Within DFT (r2SCAN), the Ni_Rh defect (site 2 of 2) in Rh3In [I4/mmm, #139] (doped with 3.7% nickel) is found to have a cell length a of 3.948 Å, a lattice parameter c of 7.694 Å, an average nearest-neighbor distance at the 12-coordinate dopant site of 2.747 Å and a ΔV_atom/V_atom of -0.488 %.

Within DFT (r2SCAN), In6N5As [P31m, #157] is found to have a cell length a of 6.355 Å, a lattice parameter c of 5.937 Å, a density of 6.670 g/cm3, a nearest-neighbor distance averaged over all atoms of 2.201 Å and a mean nearest-neighbour (NN) distance of indium for a coordination number of 3 of 2.184 Å.

Within DFT (r2SCAN), Ta2MoN3 [P-62m, #189] is found to have a cell length a of 5.173 Å, a lattice parameter c of 2.893 Å, a density of 12.38 g/cm3, a nearest-neighbor distance averaged over all atoms of 2.060 Å and a smallest interatomic separation of 2.012 Å.

The S_O defect (site 4 of 4) in CsBiNb2O7 [Pmc21, #26] (doped with 3.57% sulfur) was studied in hybrid DFT (HSE06), where its cell length a equals 11.56 Å, its unit-cell parameter b equals 5.520 Å, its lattice parameter c equals 5.615 Å, its average nearest-neighbor distance at the 2-coordinate dopant site equals 2.379 Å and its ΔV_atom/V_atom equals 3.671 %.

The Mo_Hf defect in Hf2Zr3CrN6 [P-3m1, #164] (substitution level 1/6) was studied in DFT (r2SCAN), where its cell length a equals 3.188 Å, its lattice parameter c equals 15.41 Å, its average nearest-neighbor distance at the 6-coordinate dopant site equals 2.281 Å and its ΔV_atom/V_atom equals -0.535 %.

Within DFT (r2SCAN), the Mg_Al defect in Ga2AlN2As [Imm2, #44] (substitution level 1/5) is found to have a cell length a of 3.481 Å, a unit-cell parameter b of 3.362 Å, a lattice parameter c of 14.77 Å, an average nearest-neighbor distance at the 2-coordinate dopant site of 2.089 Å and a ΔV_atom/V_atom of 0.407 %.

Within DFT (r2SCAN), the Zn_Al defect (next to 6 Al, 3 Ta and 3 Ti) in Ti3Ta2Al2C3 [R3m, #160] (substitution level 1/8) is found to have a cell length a of 3.087 Å, a lattice parameter c of 48.62 Å, an average nearest-neighbor distance at the 12-coordinate dopant site of 2.969 Å and a ΔV_atom/V_atom of 0.028 %.

MoAl5 [P6322] was studied in DFT (r2SCAN), where its cell length a equals 4.873 Å and its lattice parameter c equals 8.832 Å. As measured, it has a = 4.912, c = 8.86 Å (diffraction).

Within DFT (r2SCAN), Ru substituting for Ge in Fe2CoGe [F-43m] (1 in 8) is found to have a cell length a of 5.713 Å, an average nearest-neighbor distance at the 8-coordinate dopant site of 2.482 Å and a ΔV_atom/V_atom of 1.253 %.

PtCu2Al2 [P3m1, #156] was studied in DFT (r2SCAN), where its cell length a equals 4.066 Å and its lattice parameter c equals 5.120 Å.

Within DFT (r2SCAN), TiWPt2Al4 [Pmm2, #25] is found to have a cell length a of 3.863 Å, a unit-cell parameter b of 4.017 Å and a lattice parameter c of 7.812 Å.

The Hg_Ga defect in YPd8Ga4 [C2/m, #12] (substitution level 1/8) was studied in DFT (r2SCAN), where its cell length a equals 10.28 Å, its unit-cell parameter b equals 8.823 Å, its lattice parameter c equals 5.358 Å, its average nearest-neighbor distance at the 10-coordinate dopant site equals 2.733 Å and its ΔV_atom/V_atom equals 2.007 %.

Within DFT (r2SCAN), Rb2Ti6O13 [C2/m, #12] is found to have a cell length a of 15.96 Å, a unit-cell parameter b of 3.811 Å and a lattice parameter c of 9.116 Å.

The Ti_Sc defect (12-fold site) in Sc6RhAs2 [P31m, #157] (substitution level 1/18) was studied in DFT (r2SCAN), where its cell length a equals 7.342 Å, its lattice parameter c equals 3.843 Å, its average nearest-neighbor distance at the 12-coordinate dopant site equals 2.993 Å and its ΔV_atom/V_atom equals -1.037 %.

Within DFT (r2SCAN), the In_Sn defect (site 3 of 4) in La3Ru2Sn7 [P2/m, #10] (substitution level 1/14) is found to have a cell length a of 4.738 Å, a unit-cell parameter b of 4.687 Å, a lattice parameter c of 14.23 Å, an average nearest-neighbor distance at the 2-coordinate dopant site of 2.642 Å and a ΔV_atom/V_atom of 0.105 %.

B substituting for Cu in CuSiO3 [Pmma] (1 in 8) was studied in r²SCAN+D3(BJ) (remark: not the ground state), where its cell length a equals 8.415 Å, its unit-cell parameter b equals 2.802 Å, its lattice parameter c equals 4.658 Å, its average nearest-neighbor distance at the 4-coordinate dopant site equals 1.557 Å and its ΔV_atom/V_atom equals -2.431 %.

The Al_Ni defect in MoNi2Cu [P4/mmm, #123] (substitution level 1/16) was studied in DFT (r2SCAN), where its cell length a equals 2.596 Å, its lattice parameter c equals 7.132 Å, its average nearest-neighbor distance at the 12-coordinate dopant site equals 2.606 Å and its ΔV_atom/V_atom equals 0.869 %.

The Y_La defect (17-fold site) in La3Ru2Zn9 [C2/m, #12] (substitution level 1/6) was studied in DFT (r2SCAN), where its cell length a equals 13.07 Å, its unit-cell parameter b equals 9.606 Å, its lattice parameter c equals 4.399 Å, its average nearest-neighbor distance at the 17-coordinate dopant site equals 3.226 Å and its ΔV_atom/V_atom equals -1.317 %.

BaCu2Al3 [P6/mmm, #191] was studied in DFT (r2SCAN), where its cell length a equals 5.670 Å and its lattice parameter c equals 4.133 Å.

Al substituting for Ge (6-fold site) in V10Ge7 [P-31m] (7.14% Al) was studied in DFT (r2SCAN), where its cell length a equals 7.349 Å, its lattice parameter c equals 5.023 Å, its average nearest-neighbor distance at the 6-coordinate dopant site equals 2.414 Å and its ΔV_atom/V_atom equals -0.051 %.

Bi substituting for Hf in Sr2HfPtO6 [C2/m] (1 in 4) was studied in DFT (r2SCAN), where its cell length a equals 9.861 Å, its unit-cell parameter b equals 5.683 Å, its lattice parameter c equals 5.771 Å, its average nearest-neighbor distance at the 6-coordinate dopant site equals 2.175 Å and its ΔV_atom/V_atom equals 1.892 %.

Ir substituting for Pt (6-fold site) in SrPt4B [P6/mmm] (1 in 24) was studied in DFT (r2SCAN), where its cell length a equals 5.545 Å, its lattice parameter c equals 7.536 Å, its average nearest-neighbor distance at the 6-coordinate dopant site equals 2.812 Å and its ΔV_atom/V_atom equals 0.041 %.

Within r²SCAN+rVV10, In substituting for Se in PdSe2O5 [C2/c] (1 in 8) is found to have a cell length a of 11.68 Å, a unit-cell parameter b of 5.559 Å, a lattice parameter c of 7.028 Å, an average nearest-neighbor distance at the 3-coordinate dopant site of 2.126 Å and a ΔV_atom/V_atom of -5.665 %.

Within DFT (r2SCAN), the Pb_Sc defect (site 2 of 2) in Sc3AlN4 [Pmmm, #47] (substitution level 1/12) is found to have a cell length a of 3.114 Å, a unit-cell parameter b of 4.464 Å, a lattice parameter c of 6.236 Å, an average nearest-neighbor distance at the 6-coordinate dopant site of 2.263 Å and a ΔV_atom/V_atom of 1.501 %.

Within DFT (r2SCAN), the Se_S defect in Sc4InS2 [P21/m, #11] (substitution level 1/8) is found to have a cell length a of 3.702 Å, a unit-cell parameter b of 12.68 Å, a lattice parameter c of 6.482 Å, an average nearest-neighbor distance at the 6-coordinate dopant site of 2.642 Å and a ΔV_atom/V_atom of 1.139 %.

Within DFT (PBEsol), the Pt_Cu defect (next to 4 Ag, 4 Ni and 4 Sn) in Ni3Ag7Cu2Sn4 [Pm, #6] (substitution level 1/4) is found to have a cell length a of 5.623 Å, a unit-cell parameter b of 4.481 Å, a lattice parameter c of 10.27 Å, an average nearest-neighbor distance at the 12-coordinate dopant site of 2.841 Å and a ΔV_atom/V_atom of 0.621 %.

Within DFT (r2SCAN), Ni substituting for Au in CaLaAuZn [F-43m] (1 in 8) is found to have a cell length a of 7.367 Å, an average nearest-neighbor distance at the 8-coordinate dopant site of 3.134 Å and a ΔV_atom/V_atom of -1.065 %.

Within DFT (r2SCAN), the Cl_Se defect in Cu2HgSnS3Se [Cm, #8] (substitution level 1/4) is found to have a cell length a of 7.978 Å, a unit-cell parameter b of 7.982 Å, a lattice parameter c of 6.793 Å, an average nearest-neighbor distance at the 4-coordinate dopant site of 2.693 Å and a ΔV_atom/V_atom of 0.588 %.

CsK2CdF5 [Immm, #71] was studied in DFT (r2SCAN), where its cell length a equals 4.367 Å, its unit-cell parameter b equals 6.417 Å and its lattice parameter c equals 12.49 Å.

Within hybrid DFT (HSE06), HgZnS2 [R3m] is found to have a cell length a of 3.999 Å and a lattice parameter c of 19.79 Å.

The Mg_Li defect (site 3 of 3) in Li2NbO3 [C2/m, #12] (substitution level 1/12) was studied in DFT (r2SCAN), where its cell length a equals 5.212 Å, its unit-cell parameter b equals 8.817 Å, its lattice parameter c equals 5.212 Å, its average nearest-neighbor distance at the 6-coordinate dopant site equals 2.099 Å and its ΔV_atom/V_atom equals -0.056 %.

Within hybrid DFT (HSE06), Ca2MnSbO6 [C2/m] (remark: not the ground state) is found to have a cell length a of 9.679 Å, a unit-cell parameter b of 5.388 Å and a lattice parameter c of 5.367 Å.